Computed values

- monoclinic Bi2CdTe2Se2 in C2: SevenNet-l3i5 (machine-learned potential) volume 31.9 Å³/atom
- In2GaAlAs4 in P-4m2: DFT-LDA volume 24.6 Å³/atom
- orthorhombic TaGa2AsO8 in Cmmm, -3.6% biaxial strain in the (010) plane: GGA-PBEsol volume 9.8 Å³/atom
- orthorhombic ZnCu2I2Cl2 in Cmm2: PET-OMat-S+D3(BJ) (machine-learned potential) volume 25.3 Å³/atom
- rhombohedral GeSi9 in R3m: PET-OMat-S (machine-learned potential) volume 20.7 Å³/atom
- tetragonal W2Mo3 intermetallic in I4/mmm: GGA-PBEsol volume 15.5 Å³/atom
- tetragonal WO3 (tungsten(VI) oxide) in P-42_1m: WC volume 14.0 Å³/atom [experimental value: WO3 (P21/c): volume 13.24 Å³/atom (diffraction)]
- VTiCN in P4/nmm: MACE-MPA-0 (machine-learned potential) volume 9.5 Å³/atom
- Ga2Al2TeSe5 in P1: GGA-PBEsol volume 25.9 Å³/atom
- C40 tantalum digermanide, at 5 GPa: TM volume 15.3 Å³/atom [experimental value: TaGe2 (P6222) at ambient pressure: volume 15.79 Å³/atom (diffraction)]
- trigonal MgYAu2Zn2 intermetallic in P-3m1: GGA-PBEsol volume 18.4 Å³/atom
- trigonal BaSnWO6 (barium tin tungsten oxide) in P312: DFT-LDA volume 15.3 Å³/atom
- TiPtAl in P63/mmc: HISS volume 15.1 Å³/atom
- trigonal PtSnS2Se2 in P-3m1, +1% biaxial strain in the (0001) plane: r2SCAN+rVV10 volume 22.7 Å³/atom
- rhombohedral NbAg3Se3Te in R3m: r²SCAN volume 30.5 Å³/atom
- CsAgPo in P4/nmm, +3% biaxial strain in the (001) plane: GGA-PBEsol volume 37.5 Å³/atom
- L12 Pd3Fe: HSEsol volume 14.0 Å³/atom
- monoclinic ZrReSn2S8 (zirconium rhenium tin sulfide) in C2/m: r²SCAN volume 23.2 Å³/atom
- cubic RuCuZn2 intermetallic in Fm-3m: rMS-RPBEl volume 13.0 Å³/atom
- Al2B in R-3m: PET-OMAD-S (machine-learned potential) volume 12.7 Å³/atom
- trigonal RbZnGaBr6 (rubidium zinc gallium bromide) in P312: GGA-PBEsol volume 32.6 Å³/atom
- monoclinic TiIn intermetallic in P2_1/m: r²SCAN volume 19.1 Å³/atom
- rhombohedral Zn3S2Se in R3m, +1.5% biaxial strain in the (0001) plane: optPBE-vdW volume 22.0 Å³/atom
- monoclinic Pd3TeS5 in Cm: SCAN+rVV10 volume 18.9 Å³/atom